First-principles data

When In2GaAlN4 [I-4] is calculated with PBE+D3, the computed direct gap Eg,dir is 1.150 eV.

We ran revPBE on BiSbSe₃ [Cc] (biaxial ε∥ = -2%, (100) plane) and found that its computed direct gap Eg,dir is 1.035 eV.

We ran revPBE on ordered Hf₀.₅Ti₀.₅O₂ [I4̄m2] (biaxial ε∥ = -1.6%, (001) plane) and found that its computed direct gap Eg,dir is 2.558 eV.

When AuInS₃ [C2/c] (biaxial ε∥ = +2.4%, (100) plane) is calculated with DFT-PBEsol, the computed direct gap Eg,dir is 0.581 eV.

When NbN [I4₁md] is calculated with HSEsol, the computed direct gap Eg,dir is 1.111 eV.

We ran HSE06@PBE on NbLiO₃ [Cmcm] and found that its computed direct gap Eg,dir is 5.366 eV. Experimentally, NbLiO3 (R3c) has a smallest direct gap of 3.9 eV (single crystal, 298 K, direct transition).

When 1T-HfSe2 [P-3m1] (-1% uniaxial strain along [11-20]) is calculated with PBEsol0, the computed direct gap Eg,dir is 2.756 eV. As measured, unstrained HfSe2 (1T, P-3m1) has a smallest direct gap of 2.02 eV (reflectivity).

When Ti₂O₃ [R3̄m] (at 1.5 GPa) is calculated with B3PW91 (remark: doubtful: the step to a band edge, which was taken from another method's bands, may not hold here), the computed direct gap Eg,dir is 2.436 eV.